{"compound": "Co4GaAl2Sn", "space_group": "Pmmm", "method": "HSE06", "calculated band-gap energy [eV]": 0.0}
{"compound": "Bi2GeO5", "space_group": "Cmc21, orthorhombic", "experimental value": "Bi2GeO5 (orthorhombic, Cmc21): optical gap 3.35 eV (powder, nanostructure, from absorption edge near 370 nm, nanosheet microflowers, UV-vis diffuse reflectance)", "method": "HSE06", "calculated band-gap energy [eV]": 3.8}
{"compound": "Heusler GaNi2Zr", "experimental value": "band gap 0 eV (a metal, no gap)", "method": "HISS+SOC", "calculated band-gap energy [eV]": 0.0}
{"compound": "Ag2PtSc", "space_group": "P4/mmm, tetragonal", "system": "under an applied pressure of 10 GPa", "method": "mBEEF", "calculated band-gap energy [eV]": 0.0}
{"compound": "Sn2ZrS3Se3", "space_group": "P3m1, trigonal", "system": "uniaxial strain ε = -0.75% along [11-20]", "method": "GW (G0W0@r2SCAN)", "calculated band-gap energy [eV]": 1.4}
{"compound": "CdYCsBr6", "space_group": "P312, trigonal", "method": "optB86b-vdW", "remark": "doubtful: it relaxed to a cell whose proportions differ from the given one's by over 8%", "calculated band-gap energy [eV]": 3.2}
{"compound": "Mn2Zr", "space_group": "I4/mmm, tetragonal", "method": "HSE06", "calculated band-gap energy [eV]": 0.0}
{"compound": "TiSiC2", "space_group": "R3m, rhombohedral", "system": "(0001)-plane biaxial strain: +2%", "method": "HSE06", "calculated band-gap energy [eV]": 1.9}
{"compound": "TaZr3C2N2", "space_group": "R-3m, rhombohedral", "method": "SCAN+rVV10", "calculated band-gap energy [eV]": 0.0}
{"compound": "ZrLi2K2Se4", "space_group": "C222, orthorhombic", "method": "PBEsol", "calculated band-gap energy [eV]": 2.2}
{"compound": "AlMg2Si", "space_group": "Amm2, orthorhombic", "method": "HISS", "calculated band-gap energy [eV]": 0.0}
{"compound": "ordered In0.75Ga0.25N", "space_group": "R-3m, rhombohedral", "method": "HSE06", "calculated band-gap energy [eV]": 1.4}
{"compound": "Al5Cu4Ni", "space_group": "P4/mmm, tetragonal", "method": "MS-PBEl", "calculated band-gap energy [eV]": 0.0}
{"compound": "Lu3LaO6", "space_group": "Pmn21, orthorhombic", "system": "(100)-plane biaxial strain: +1%", "method": "HSE06", "calculated band-gap energy [eV]": 3.9}
{"compound": "antifluorite rubidium oxide", "method": "HSE06", "calculated band-gap energy [eV]": 2.7}
{"compound": "SnZnMg", "space_group": "P63mc, hexagonal", "method": "r2SCAN", "calculated band-gap energy [eV]": 0.0}
{"compound": "Zn3Ca2", "space_group": "P-3m1, trigonal", "method": "HSE06", "calculated band-gap energy [eV]": 0.0}
{"compound": "Ba2Cu2CoO2Se2", "space_group": "I4/mmm", "method": "r2SCAN", "remark": "doubtful: the run may have ended in a false, metastable or unconverged electronic or spin state", "calculated band-gap energy [eV]": 0.0}
{"compound": "stannite-type CZTSe", "system": "(110)-plane biaxial strain: -1%", "experimental value": "unstrained Cu2ZnSnSe4 (I-4): band gap 1.0 eV (direct)", "method": "HSE06", "calculated band-gap energy [eV]": 0.6}
{"compound": "AgRuLu2C", "space_group": "P4/mmm, tetragonal", "system": "using the La2RuAgC cell parameters", "method": "HISS", "calculated band-gap energy [eV]": 0.0}
{"compound": "CdAs2 (cadmium diarsenide)", "space_group": "I4122, tetragonal", "system": "(110)-plane biaxial strain: -1.5%", "experimental value": "unstrained CdAs2 (tetragonal, I4122): band gap 1.0 eV", "method": "HSE06", "calculated band-gap energy [eV]": 1.0}
{"compound": "PbCsSe3", "space_group": "P-1, triclinic", "method": "r2SCAN", "calculated band-gap energy [eV]": 0.9}
{"compound": "Ni3CoSi8", "space_group": "Pm-3m, cubic", "system": "uniaxial strain ε = -2.25% along [110]", "method": "LDA", "calculated band-gap energy [eV]": 0.0}
{"compound": "InCdWF6", "space_group": "P312, trigonal", "method": "HSE06", "remark": "doubtful: a missing or small moment may come from starting with too little spin, or none", "calculated band-gap energy [eV]": 0.0}